DFT results

K2In2BiSb [P4/nmm], pH: 7 / a Pourbaix diagram (r²SCAN+rVV10, with tabulated energies of ions and oxides) / driving force to decompose in water at pH 7 and 0 V 0.81 eV per atom / share of its atoms other than O and H that dissolve or leave as gas at pH 7 and 0 V 33 % / volume of the solids with oxygen that it turns into at pH 7 and 0 V, over its own 0.6